[LDA+U+SOC] Hg₂Zn₄S₃Te₃ [P3m1]: calculated smallest direct gap = 0.227 eV
[HSE06 hybrid DFT] lanthanum telluride (LaTe₂) [C2/m], +1.5% uniaxial strain along [100]: calculated smallest direct gap = 1.535 eV
[HSE06 hybrid DFT] cesium lanthanum bismuth sulfide (Cs₂LaBiS₄) [P2/m]: calculated smallest direct gap = 2.920 eV, hole mass (harmonic mean over directions) = 0.579 m_e
[HSE06+D3] SiSe₂ [Ibam], at 2 GPa: calculated smallest direct gap = 2.895 eV
[r²SCANh] ordered In₀.₂₅Al₀.₇₅N [P3m1]: calculated smallest direct gap = 2.513 eV
[DD-RSH-CAM] aluminum vanadium oxide (AlVO₄) [F4̄3m], +1% biaxial strain in the (001) plane: calculated smallest direct gap = 8.433 eV
[HSE06 hybrid DFT] silver aluminum oxide (AgAlO₂) [P6₃/mmc], +2.25% uniaxial strain along [1-100]: calculated smallest direct gap = 4.140 eV
[DFT-LDA] MoO₃-II, -0.75% uniaxial strain along [001]: calculated smallest direct gap = 2.805 eV [lab value: MoO3 (orthorhombic alpha-MoO3, Pnma): smallest direct gap = 3.2 eV (nanostructure, diffuse reflectance spectroscopy)]
[HSEsol] Ti4Ni4In2BiSb [I-4], -1% biaxial strain in the (001) plane: calculated smallest direct gap = 0.573 eV, energy relative to the unstrained cell = 2.918 meV/atom, mean in-plane stress, positive in tension = -2.830 GPa
[B1WC] lanthanum palladium antimonide (LaPdSb) [F4̄3m]: calculated smallest direct gap = 1.613 eV
[GW (G0W0@PBEsol)] yttrium nitride (YN) [P6₃/mmc], +4.5% shear strain between [1-100] and [11-20]: calculated smallest direct gap = 1.853 eV [lab value: unstrained YN (Fm-3m): smallest direct gap = 1.45 eV (powder, optical absorption edge)]
[mTASK] AgCNS [Pnnm]: calculated smallest direct gap = 4.003 eV
[HSEsol] AlBN₂ [P3m1], +6.75% shear strain between [11-20] and [1-100]: calculated smallest direct gap = 6.100 eV
[DFT (PBEsol)] cadmium lead tin sulfide (Cd₂Pb₂SnS₅) [R3m]: calculated smallest direct gap = 0.557 eV
[DFT-LDA] BN [P6̄m2]: calculated smallest direct gap = 4.304 eV [lab value: BN (hexagonal (h-BN), P63/mmc): smallest direct gap = 6.4 eV (film, 300 K, photocurrent spectroscopy)]
[HSE06+D3(BJ)] SO₃ [P2₁/c], +3% biaxial strain in the (010) plane: calculated smallest direct gap = 7.846 eV
[TM] LuC₃O₆H₃ [R3m]: calculated smallest direct gap = 4.055 eV
[optPBE-vdW] GaSbSSe₂ [P3m1] (remark: doubtful: the gap is so narrow that the bands may be crossed or inverted): calculated smallest direct gap = 0.476 eV
[HSE06 hybrid DFT] Ba₄N₂HBr [R3̄m], +1.5% biaxial strain in the (0001) plane, other dimensions held: calculated smallest direct gap = 2.076 eV
[DD-PBE0] Ca2SbF [Pmmn]: calculated smallest direct gap = 1.730 eV
[HISS] Ba2CdB2O6 [C2/m]: calculated smallest direct gap = 6.058 eV
[HSE06 hybrid DFT] potassium oxide (KO) [C2/m]: calculated smallest direct gap = 3.781 eV
[HSE06 hybrid DFT] Ba4N2FI [R-3m]: calculated smallest direct gap = 1.951 eV, hole mass (harmonic mean over directions) = 2.248 m_e, shear modulus (Hill average) = 20.24 GPa, Young's modulus (Hill average) = 52.48 GPa, elastic constant C11 = 73.13 GPa, elastic constant C12 = 32.03 GPa
[rSCAN] lithium indium telluride (LiInTe₂) [R3̄m] (remark: doubtful: the gap is so narrow that the bands may be crossed or inverted): calculated smallest direct gap = 0.335 eV [lab value: LiInTe2 (chalcopyrite, I-42d): band gap = 1.46 eV]